CNTaV [#25] by rSCAN => DOS near EF (about ±0.2 eV) 0.642 states/eV per atom
MgS (magnesium sulphide) [#160] by DFT (PBE) (remark: doubtful: it includes the strain energy of another functional's geometry) => total energy with respect to the P63mc structure -1.27 meV atom⁻¹
Ge8Lu4Pd [#25] by DFT (r2SCAN) => DOS near EF (about ±0.4 eV) 0.319 states/eV per atom
N2NbTi [#123], -1% biaxial strain in the (100) plane by DFT (PBEsol) => lattice parameter c 4.261 Å, theoretical density 7.144 g/cm3, mean nearest-neighbour distance 2.131 Å, shortest N–X distance (X in the first shell) 2.131 Å, longest N–X distance (X = first-shell neighbor) 2.146 Å, ε⊥ (normal to the (100) plane) 0.748 %
GeSi9C4 [Cm] by DFT (r2SCAN) => cell volume per atom 14.2 Å^3/atom
C5Cr4Nb [#166] by PET-OMat-S (machine-learned potential) => bulk elastic modulus 238 GPa
HfMoCo2Si2 [Pmc21] by DFT (PBE) => DOS near EF (about ±0.4 eV) 0.581 states/eV per atom
GeMoSi [#107], +3% uniaxial strain along [110] by DFT (PBE) (remark: doubtful) => DOS near EF (about ±0.2 eV) 0.126 states/eV per atom
ordered Hf0.5Ti0.5Se2 [#164], +1% uniaxial strain along [11-20] by r2SCAN+rVV10 (remark: doubtful: the gap is so narrow that the bands may be crossed or inverted) => calculated direct band gap 0.302 eV
Al4C5HfZr [#160] by SevenNet-l3i5 (machine-learned potential) => ΔEf -0.44 eV/atom
ordered Hf0.375Ti0.625N [#115] by SevenNet-l3i5 (machine-learned potential) => ΔEf -1.76 eV/atom
PbSi2Ge3 [I-4m2] by DFT (LDA) => cell volume per atom 24.0 Å^3/atom
Ga2In3NSb4 [#160] by PET-OMAD-S (machine-learned potential) => cell volume per atom 27.9 Å^3/atom
ordered Si0.5Ge0.25Sn0.25 [#156], +1.6% biaxial strain in the (11-20) plane by DFT (PBEsol) => calculated bandgap 0.00 eV
ordered K0.5Li0.5TaO3 [#146] by DFT (PBEsol) => theoretical density 5.546 g/cm3, mean nearest-neighbour distance 2.010 Å, cell parameter a 5.310 Å, lattice parameter c 18.54 Å, average nearest-neighbor distance at the 6-coordinate K site 2.748 Å
Co8MoNb2Ta [#160], +2% biaxial strain in the (0001) plane by DFT (PBEsol) => ε⊥ (normal to the (0001) plane) -1.338 %
CaPbRu2O6 [Imm2], on the lattice of SrPbRu2O6 by DFT (PBE) => DOS near EF (about ±0.2 eV) 0.590 states/eV per atom, spin polarization near EF -37.67 %, largest local magnetic moment (spin contribution) 1.234 μ_B
C3Hf2Zr [#139] by DFT (PBEsol) => cell parameter a 3.272 Å, lattice parameter c 13.88 Å, theoretical density 10.82 g/cm3, mean nearest-neighbour distance 2.300 Å
rutile nickel(II) fluoride, +1.6% biaxial strain in the (001) plane by DFT (r2SCAN) => largest local magnetic moment (spin contribution) 1.741 μ_B, strain-induced change in total energy 2.745 meV atom⁻¹, avg. in-plane stress (+ = tension) 2.846 GPa; vs measured: unstrained NiF2 (rutile, P42/mnm): ordered moment = 2 μB (for Ni)
As2H2O10PbRu2 [#12] by PET-OMat-S (machine-learned potential) (remark: not the ground state) => cell volume per atom 12.2 Å^3/atom
ordered W0.5Mo0.5STe, atomically thin sheet, +2.4% biaxial strain in its plane by DFT (r2SCAN) => mean nearest-neighbour distance 2.519 Å, thickness between the outermost atoms 3.588 Å, shortest W–X distance (X in the first shell) 2.397 Å, longest W–X distance (X = first-shell neighbor) 2.397 Å
MnTiO3 (manganese(II) titanate) [#161], -2.25% biaxial strain in the (0001) plane by MACE-MPA-0 (machine-learned potential) => cell volume per atom 11.2 Å^3/atom; vs measured: unstrained MnTiO3 (R-3): volume = 10.89 Å³/atom (diffraction)
AlBP2 [#160] by DFT (PBEsol) (remark: without LO-TO splitting) => highest phonon wavenumber at q = 0 (without LO–TO splitting) 706 cm^-1
Cl2InLi [#123] by DFT (PBEsol) => lowest q = 0 optical phonon frequency ν_opt (minus sign if imaginary) -137.1 cm^-1